Calculated properties

At the DFT (PBE) level, rhombohedral LaSb2FeO6 (space group No. 146) (remark: doubtful: it includes the strain energy of another functional's geometry) shows a formation energy of -1.65 eV/atom. According to PET-OMat-S (machine-learned potential), orthorhombic ordered PtIn1.5Al0.5 (space group No. 65) has a formation energy of -0.56 eV/atom. According to DFT (PBEsol), MoAg (space group P-6m2) has a formation energy of 0.49 eV/atom. According to SevenNet-l3i5 (machine-learned potential), monoclinic ordered Sn0.5Ge0.25Si0.25O2 (space group No. 6) has a formation energy of -1.78 eV/atom. According to PET-OMat-S (machine-learned potential), Ta3Ge2Si4 (space group C2) has a formation energy of -0.37 eV/atom. At the AM05 level, monoclinic ordered Ga0.25In0.25Al0.5N (space group No. 10) (remark: doubtful: it includes the strain energy of another functional's geometry) shows a formation energy of -0.47 eV/atom. According to DFT (PBEsol), monoclinic AlLuTa2O8 (space group No. 3) has a formation energy of -3.12 eV/atom. At the DFT (PBEsol) level, Co6HfSiGe5 (space group P6mm) shows a formation energy of -0.43 eV/atom. According to PET-OMat-S (machine-learned potential), trigonal ordered In0.5Ga0.5N (space group No. 156) has a formation energy of -0.17 eV/atom. At the MACE-MPA-0 (machine-learned potential) level, Fe7Co (space group Immm) shows a formation energy of -0.02 eV/atom. According to PW91, hexagonal columbium carbide (NbC) (space group No. 194) has a formation energy of -0.51 eV/atom. Experimentally, NbC (Fm-3m) has a formation enthalpy of -141 kJ/mol. At the DFT (PBE) level, YAlN2 (space group P3m1) (remark: doubtful: it includes the strain energy of another functional's geometry) shows a formation energy of -1.22 eV/atom. At the DFT (PBE) level, orthorhombic NbZr2CN2 (space group No. 71) shows a formation energy of -1.31 eV/atom. According to DFT (LDA), cubic CePdSn (space group No. 216) has a formation energy of -0.75 eV/atom. According to DFT (PBEsol), orthorhombic FeCoF4 (space group No. 65) (remark: doubtful: it includes the strain energy of another functional's geometry) has a formation energy of -1.71 eV/atom. At the DFT (PBEsol) level, LaPd5 (space group P6/mmm) shows a formation energy of -0.54 eV/atom. At the DFT (PBEsol) level, cubic CsBaI3 (space group No. 221) shows a formation energy of -1.81 eV/atom. At the LAK level, cubic CdIn (space group No. 221) (remark: doubtful: it includes the strain energy of another functional's geometry) shows a formation energy of 0.07 eV/atom. According to DFT (r2SCAN), monoclinic SnPtSe4 (space group No. 10) (remark: doubtful: it includes the strain energy of another functional's geometry) has a formation energy of -0.44 eV/atom. At the DFT (LDA) level, CuSnO2 (space group P4mm) shows a formation energy of -0.92 eV/atom. At the SevenNet-0 (machine-learned potential) level, hexagonal CdNdPd (space group No. 189) shows a formation energy of -0.68 eV/atom. At the PBE+U level, rhombohedral ScZn3CrO6 (space group No. 160) shows a formation energy of -2.32 eV/atom. At the DFT (PBEsol) level, trigonal Ga2NSb (space group No. 156) shows a formation energy of -0.12 eV/atom. According to DFT (PBEsol), Cs4HfTiCl12 (space group R-3m) has a formation energy of -2.03 eV/atom. According to DFT (LDA), trigonal Mn2PdSSe2 (space group No. 156) (remark: doubtful: it includes the strain energy of another functional's geometry) has a formation energy of -0.17 eV/atom. According to DFT (LDA), rock-salt carborundum (remark: doubtful: it includes the strain energy of another functional's geometry) has a formation energy of 0.38 eV/atom. In the lab, SiC (β, cubic, F-43m) shows a formation enthalpy of -65.3 kJ/mol (298 K). At the PET-OMat-S (machine-learned potential) level, monoclinic In4Ga2PAs5 (space group No. 5) shows a formation energy of -0.25 eV/atom. At the SevenNet-l3i5 (machine-learned potential) level, monoclinic ordered Mg0.5Cd0.25Zn0.25O (space group No. 6) shows a formation energy of -1.90 eV/atom. According to DFT (PBE), Mg3CdZn2O6 (space group Cm) has a formation energy of -1.96 eV/atom. At the rSCAN level, NiRu3Al3 (space group Cm) (remark: doubtful: it includes the strain energy of another functional's geometry) shows a formation energy of -0.47 eV/atom. According to DFT (r2SCAN), tetragonal Ba2HfO4 (space group No. 139) (remark: doubtful: it includes the strain energy of another functional's geometry) has a formation energy of -3.39 eV/atom. At the MACE-MPA-0 (machine-learned potential) level, orthorhombic HfCrN (space group No. 65) shows a formation energy of -0.87 eV/atom.